Simulation summary

PbSrF$_4$ (#129) by r²SCAN+D3(BJ) -> density 6.454 g/cm³, mean distance to the nearest neighbour 2.324 Å, lattice constant a 4.451 Å, lattice constant c 9.632 Å, mean distance from the Sr site to its 4 nearest neighbours 2.480 Å
WAs$_2$ (tungsten diarsenide) (#139) by PBE -> density of states within about 0.2 eV of the Fermi level 0.713 states/eV per atom, mean Fermi velocity 5.184 10⁵ m/s
sphalerite (zinc sulfide), -2.4% strain applied along the [110] axis by PBE -> volume 20.0 Å³/atom; vs lab value: unstrained ZnS (F-43m): volume = 19.78 Å³/atom (diffraction)
Ru (ruthenium) (#194) by MACE-MPA-0 (machine-learned potential) -> lowest optical phonon at the zone centre (negative if imaginary) 104.0 cm⁻¹
W$_2$NbS$_6$, freestanding sheet, uniaxial strain ε$_{xx}$ = -1.2%, x ∥ shortest lattice vector by GFN1-xTB (tight binding) -> computed band gap 0.00 eV
FeNi$_3$ (#12), biaxially strained by +1% in the (001) plane, cell otherwise fixed by PBE (remark: doubtful) -> density of states within about 0.2 eV of the Fermi level 1.254 states/eV per atom, mean Fermi velocity 2.470 10⁵ m/s, spin polarisation near the Fermi level -73.88 %, largest spin moment on one atom 2.754 μB, energy relative to the unstrained cell 2.761 meV/atom; vs lab value: unstrained FeNi3 (Pm-3m): ordered moment = 3 μB (for Fe, ordered alloy, approximate value, neutron scattering)
Al$_3$In$_3$N$_5$P (#156) by LDA (remark: doubtful: it includes the strain energy of another functional's geometry) -> formation energy -0.68 eV/atom
PbTeO3 (P21/m), -2% uniaxial strain along [010] by r²SCAN+rVV10 -> volume 16.9 Å³/atom; vs lab value: unstrained PbTeO3 (C2/c): volume = 17.46 Å³/atom (295 K, diffraction)
CoFePt (#107) by MACE-MPA-0 (machine-learned potential) (remark: doubtful: it relaxed to a cell whose proportions differ from the given one's by over 8%) -> shear modulus (Hill average) 82.95 GPa, Young's modulus (Hill average) 218.2 GPa, elastic constant C11 346.3 GPa, elastic constant C12 77.46 GPa, elastic constant C13 168.2 GPa, elastic constant C33 249.2 GPa
HgCdS$_2$ (#156), biaxially strained by +2.4% in the (10$\bar{1}$0) plane, cell otherwise fixed by Stillinger-Weber (force field) (remark: without LO-TO splitting) -> highest zone-center phonon frequency 356 cm-1
YAlO$_3$ (yttrium orthoaluminate) (#155) by PBEsol -> lattice constant a 5.335 Å, lattice constant c 13.77 Å, density 4.812 g/cm³, mean distance to the nearest neighbour 2.007 Å, shortest distance from Y to its first shell of neighbours 2.133 Å, longest distance from Y to its first shell of neighbours 2.380 Å; vs lab value: YAlO3 (perovskite, Pnma): density = 5.37 g/cm³ (single crystal)
α-lithium aluminate, +2.4% isotropic strain within the (0001) plane by HSE06@PBE -> computed band gap 7.61 eV
PdNi$_3$ (#25) by PET-OMat-S (machine-learned potential) -> volume 12.1 Å³/atom
Pb3ZrTi2O9 (Cmmm) by PBEsol -> lattice constant a 5.643 Å, lattice constant b 16.92 Å, lattice constant c 4.016 Å, density 8.251 g/cm³, mean distance to the nearest neighbour 2.088 Å
Sb2STe2 (R3m), +0.75% biaxial strain in the (0001) plane by PBE+D3 -> computed smallest direct gap 0.393 eV
ZnCdMg$_2$O$_4$ (#8) by r²SCAN -> volume 12.9 Å³/atom